DFT results

Pb2(CO3)Cl2 (P4/mbm) was studied in HSE06, where its theoretical bandgap equals 4.31 eV.

rubidium auride (P2₁2₁2₁) was studied in HSE06, where its theoretical bandgap equals 0.61 eV.

Within r²SCAN, RbBeB3N4 (Pmm2) is found to have a theoretical bandgap of 2.43 eV.

Ba₂Pd (R-3m) was studied in r²SCAN, where its theoretical bandgap equals 0.00 eV.

Ba₂AgBi (Fm-3m) was studied in r²SCAN, where its theoretical bandgap equals 0.31 eV.

Na₄BiH (Cmc2₁) was studied in HSE06, where its theoretical bandgap equals 1.19 eV.

alpha-RbN3 (I4/mcm) was studied in G0W0 with spin-orbit coupling, where its theoretical bandgap equals 7.73 eV.

HgPSeS₂ (P-1) was studied in HSE06, where its theoretical bandgap equals 2.21 eV.

monoclinic lithium hexachloroindate (C2/m) was studied in HSE06, where its theoretical bandgap equals 5.21 eV.

double perovskite Sr₂MgTeO₆ (I4/m) was studied in HSE06, where its theoretical bandgap equals 4.73 eV.

Within DD-r2SCANH with spin-orbit coupling, defect chalcopyrite zinc indium selenide is found to have a theoretical bandgap of 2.13 eV. Experimentally, it has a band gap of 1.82 eV.

Within r2SCAN+rVV10, Pd₃H₄ (R-3m) is found to have a theoretical bandgap of 0.00 eV.

CaGaSn (Pnma) was studied in r²SCAN, where its theoretical bandgap equals 0.00 eV.

BaPd2Al5 (Immm) was studied in PBEsol, where its theoretical bandgap equals 0.00 eV.

yttrium triiodide (R-3) was studied in HSE06, where its theoretical bandgap equals 3.79 eV.

silver metaniobate (P4mm) was studied in HSE06, where its theoretical bandgap equals 2.78 eV. Experiment gives AgNbO3 (phase not stated) a band gap of 2.86 eV.

MgSnTeO₆ (P312) was studied in PBE, where its theoretical bandgap equals 0.78 eV.

Within HSE06, CsGeClF₂ (P2₁/m) is found to have a theoretical bandgap of 4.48 eV.

elpasolite caesium silver bismuth chloride was studied in an optimally tuned hybrid with spin-orbit coupling, where its theoretical bandgap equals 3.48 eV. Experiment gives Cs2AgBiCl6 (Fm-3m) a band gap of 2.77 eV (elpasolite (double perovskite), powder, indirect).

cubic BaZrO3 (Pm-3m) was studied in HSE06, where its theoretical bandgap equals 4.69 eV. In the lab, it shows a band gap of 5.0 eV (perovskite, powder, optical spectroscopy).

Within HSE06, samarium zirconate (Fd-3m) (remark: 4f levels left out) is found to have a theoretical bandgap of 4.83 eV.

Within HSE06, WPoOCl6 (C2) is found to have a theoretical bandgap of 0.61 eV.

LiMgPt₃Zn (P3m1) was studied in r²SCAN, where its theoretical bandgap equals 0.00 eV.

cubic cadmium peroxide (Pa-3) was studied in HSE06, where its theoretical bandgap equals 3.06 eV.